Simulation summary

Q: What does r²SCAN0+SOC give for strontium orthotitanate (Pbam, orthorhombic)?
A: The calculated E_gap is 5.31 eV.
In the lab, Sr2TiO4 (I4/mmm) shows a band gap of 3.52 eV (powder, 295 K, diffuse reflectance).

Q: What does HSE06 give for Pb₂SeTe (Pmmn, orthorhombic)?
A: The cell volume per atom is 32.4 Å³/atom.

Task: estimate the LC-ωPBE result for Pb3SeTe2 (Immm) (+2% biaxial strain in the (001) plane, other dimensions held).
Answer: calculated E_gap 4.44 eV

Q: What does MACE-MPA-0 (machine-learned potential) give for CdY₂Ag (P4/mmm, tetragonal) (-2.4% equibiaxial strain in (001))?
A: The cell volume per atom is 24.9 Å³/atom.

Q: What does GGA-PBEsol give for Ti₂CAs (R3m, rhombohedral)?
A: The lowest Γ-point phonon frequency excluding acoustic modes (imaginary reported as negative) is 153.3 cm⁻¹, the basal-plane ρe-ph at 300 K is 27.57 micro-ohm cm, the 300 K lattice-scattering resistivity along c is 20.88 micro-ohm cm, the electron-phonon coupling constant λ is 0.512 and the electron mean free path (EMFP) at 300 K is 4.330 nm.

Task: estimate the PET-OMAD-S (machine-learned potential) result for CuAl₂SbSe₂ (I-4m2, tetragonal).
Answer: B0 63 GPa

Task: estimate the GGA-PBEsol result for BaInN (P4/nmm).
Answer: cell volume per atom 23.1 Å³/atom

Task: estimate the vdW-DF3-opt2 result for Be₃CdZn₃Te₇ (R3m, rhombohedral) (remark: doubtful: it includes the strain energy of another functional's geometry).
Answer: heat of formation -0.34 eV atom⁻¹